Simulation summary

DFT (PBEsol) gives ZrNiGe4 [P4/mmm] a DOS near EF (about ±0.2 eV) of 0.443 states/eV per atom.
DFT (PBEsol) gives AlB2-type chromium diboride (under biaxial strain of +2% in the (0001) plane, other dimensions fixed) a DOS near EF (about ±0.2 eV) of 0.936 states/eV per atom, an average Fermi velocity of 2.475 10⁵ m/s, a spin polarization ratio near the Fermi energy of 60.25 %, a largest single-site spin moment (m_max) of 0.663 Bohr magnetons, an E_strain of 13.63 meV atom⁻¹ and a ⟨σ∥⟩ (tension positive) of 14.08 GPa. Experiment gives unstrained CrB2 (hexagonal C32 (AlB2-type), P6/mmm) an ordered moment of 0.5 μB (single crystal, for Cr, neutron scattering).
r2SCAN meta-GGA gives ZrTa2C3 [#139] (-1.2% uniaxial deformation along [100]) a DOS near EF (about ±0.2 eV) of 0.286 states/eV per atom, an E_strain of 2.634 meV atom⁻¹ and a uniaxial stress (tension positive) of -6.021 GPa.
r2SCAN meta-GGA gives Co4CdIn3 [#123] a DOS near EF (about ±0.2 eV) of 0.530 states/eV per atom, a modulus of rigidity (Hill average) of 72.25 GPa, an aggregate Young's modulus Y (VRH) of 186.6 GPa, an elastic constant C11 of 211.3 GPa, an elastic constant C12 of 120.6 GPa and an elastic constant C13 of 115.8 GPa.
DFT (PBEsol) predicts that AlNbRu4Co2 [Pmm2] has a DOS near EF (about ±0.2 eV) of 1.236 states/eV per atom.
DFT-LDA predicts that Ni3Te4 [#12] has a DOS near EF (about ±0.2 eV) of 0.581 states/eV per atom.
MS-PBEl predicts that Sc2PdCu [#123] has a DOS near EF (about ±0.2 eV) of 0.645 states/eV per atom and an average Fermi velocity of 5.448 10⁵ m/s.
HSE06 hybrid DFT gives LaAu4Cd3 [#123] a DOS near EF (about ±0.2 eV) of 0.334 states/eV per atom.
DFT (PBEsol) gives NbV3CN3 [#156] (at the lattice parameters of NbMo3CN3) a DOS near EF (about ±0.2 eV) of 0.733 states/eV per atom.
r2SCAN meta-GGA gives Ag7Pb3 [C2/m] (at 10 GPa) a DOS near EF (about ±0.2 eV) of 0.277 states/eV per atom.
WC gives MgGa2Te4 [#97] (P = 4 GPa) a DOS near EF (about ±0.2 eV) of 0.089 states/eV per atom.
r2SCAN meta-GGA predicts that CuGaSeTe [R3m] has a DOS near EF (about ±0.2 eV) of 0.257 states/eV per atom.
WC gives MoAg2 [#71] a DOS near EF (about ±0.2 eV) of 0.936 states/eV per atom, an average Fermi velocity of 3.364 10⁵ m/s and a spin polarization ratio near the Fermi energy of 37.97 %.
HSEsol gives RhPd3 [#59] (at the lattice parameters of RhNi3) a DOS near EF (about ±0.2 eV) of 0.915 states/eV per atom.
r2SCAN meta-GGA gives NbCo4Al5 [P4/mmm] a DOS near EF (about ±0.2 eV) of 0.463 states/eV per atom.
LAK gives β-dichromium nitride [#162] (P = 16 GPa) a DOS near EF (about ±0.2 eV) of 0.971 states/eV per atom.